Ni3Sn-type LaAl3 [P63/mmc] / rev-vdW-DF2 / length of lattice vector a: 6.670 Å / cell parameter along the c axis: 4.598 Å [lab value: a = 6.662, c = 4.609 Å (powder, X-ray diffraction)]
rock-salt EuTe [Fm-3m] / PBE+D3 / vL: 3.21 km s⁻¹ / shear-wave speed: 1.92 km s⁻¹ / Debye temperature (ΘD): 189 K [lab value: Debye temperature 140 K (calorimetric, specific heat)]
cubic sodium bromate [P213] / HSE06 / bulk modulus: 27 GPa [lab value: bulk modulus 30.8 GPa (298 K, adiabatic)]
rock-salt NaCl [Fm-3m] / r²SCAN+D4 / ωTO(Γ): 178 cm⁻¹ [lab value: zone-centre TO phonon 161 cm⁻¹ (NaCl structure, 298 K, IR reflectivity analysis)]